Computed values

Task: estimate the PET-OMat-S (machine-learned potential) result for Pd3Ni4Ge4Si [#107] (under biaxial strain of -1% in the (001) plane).
Answer: cell volume per atom 14 Å³ per atom

Task: estimate the PBEsol result for Cd3SnS4 [#221].
Answer: compression modulus 79 GPa

Task: estimate the r2SCAN result for Co4InTl [#187] (pressurized to 2 GPa).
Answer: total magnetic moment per atom 1.0 Bohr magnetons per atom

Task: estimate the PBEsol result for TiPt3Si3Ge [#6] (ε_[010] = +1%, uniaxial).
Answer: DOS near E_F (about ±0.2 eV) 0.551 states/eV per atom, total energy per atom referenced to zero strain 0.516 meV per atom and axial stress under uniaxial loading (tensile positive) 1.123 GPa

Q: What does LDA give for Pd2NiPtGe4 [Pm] (-0.8% biaxial strain in the (001) plane)?
A: The cell volume per atom is 15 Å³ per atom.

Q: What does PBE give for LiSbO2 [#51] (under biaxial strain of +1% in the (001) plane)?
A: The longest Sb bond length in the first coordination shell is 2.236 Å and the out-of-plane strain normal to (001) is -0.851 %.

Q: What does PBEsol give for InGa6Sb7 [Imm2] (+1.5% uniaxial strain along [010], other dimensions held)?
A: The ⟨d_NN⟩ is 2.672 Å, the minimum distance from Sb to its nearest neighbors is 2.658 Å and the longest Sb bond length in the first coordination shell is 2.824 Å.

Q: What does PBEsol give for Zr3Si3N8 [#146] (under biaxial strain of -1.2% in the (0001) plane)?
A: The theoretical band gap is 2.5 eV.

Task: estimate the PET-OMAD-S (machine-learned potential) result for ZnAl [#166] (under biaxial strain of +1% in the (0001) plane).
Answer: total energy per atom referenced to zero strain 0.611 meV per atom and average in-plane normal stress (+ tensile, − compressive) 0.558 GPa

Task: estimate the r2SCAN result for Pb2CGe [#115].
Answer: mass density 8.280 g/cc, ⟨d_NN⟩ 2.471 Å, lattice parameter a 4.087 Å, cell parameter along the c axis 5.991 Å and mean distance d_avg of the 2 nearest atoms from the Pb site 2.400 Å

Task: estimate the LDA result for Au2AgIn2 [#156] (under biaxial strain of +4.5% in the (0001) plane).
Answer: DOS near E_F (about ±0.2 eV) 0.368 states/eV per atom, total energy per atom referenced to zero strain 17.42 meV per atom and average in-plane normal stress (+ tensile, − compressive) 2.168 GPa

Task: estimate the PBEsol result for Ca3AsBr3 [Pm-3m] (on the lattice of Ca3AsCl3).
Answer: ⟨d_NN⟩ 2.846 Å and mean distance d_avg of the 4 nearest atoms from the Br site 2.846 Å

Q: What does PBE give for Ge5HfN8 [#6]?
A: The mass density is 5.706 g/cc, the ⟨d_NN⟩ is 1.874 Å, the lattice parameter a is 8.205 Å, the b-axis lattice constant is 3.176 Å, the cell parameter along the c axis is 8.258 Å and the β (conventional cell) is 117.9 degrees.

Task: estimate the PET-OMAD-S (machine-learned potential) result for Cd6HgSeTe6 [#8].
Answer: Hill shear modulus 13.18 GPa, Hill-averaged Young's modulus 35.71 GPa, Hill-averaged Poisson ratio 0.355, longitudinal wave velocity of the polycrystalline aggregate 3.095 km/s, polycrystalline transverse sound velocity 1.468 km/s and Debye temperature from elastic constants 152.8 K

Q: What does PBEsol give for Ga2Al2N3P [#6]?
A: The mass density is 4.282 g/cc, the ⟨d_NN⟩ is 1.969 Å, the lattice parameter a is 5.396 Å, the b-axis lattice constant is 3.310 Å, the cell parameter along the c axis is 5.785 Å and the β (conventional cell) is 90.06 degrees.

Task: estimate the PBEsol result for PbZnS2 [#8] (under biaxial strain of +0.75% in the (010) plane).
Answer: m_e* 0.20 m₀

Task: estimate the r2SCAN result for germanium monosulfide [#62] (constrained to the GeSe lattice).
Answer: theoretical smallest valence-to-conduction band gap at the same k-point 1.823 eV
Measurements on GeS (layered orthorhombic, Pnma) find a smallest direct gap of 1.66 eV (nanostructure, 300 K, photoluminescence).

Task: estimate the PBE+D3(BJ) result for CdI2-type platinum diselenide.
Answer: cell volume per atom 20 Å³ per atom
Experimentally, it has a volume of 20.18 Å³/atom (diffraction).

Q: What does PBEsol give for Ba2TiNbS6 [#164]?
A: The cell volume per atom is 22 Å³ per atom.

Q: What does PBE give for Ni4SiGe3 [Pm] (+1% biaxial strain in the (001) plane) (remark: doubtful)?
A: The total energy per atom referenced to zero strain is 1.965 meV per atom.

Q: What does HSE06 give for ScBN2 [P-3m1] (on the lattice of AlBN2)?
A: The theoretical band gap is 0.0 eV.

Task: estimate the HSEsol result for InGaPAs [#156].
Answer: theoretical smallest valence-to-conduction band gap at the same k-point 0.378 eV

Q: What does HSE06@PBE give for RbAgAu6S4 [Cm]?
A: The theoretical smallest valence-to-conduction band gap at the same k-point is 1.728 eV.

Q: What does PET-OMat-S (machine-learned potential) give for HfZrMoN3 [#164]?
A: The enthalpy of formation is -1.3 eV per atom.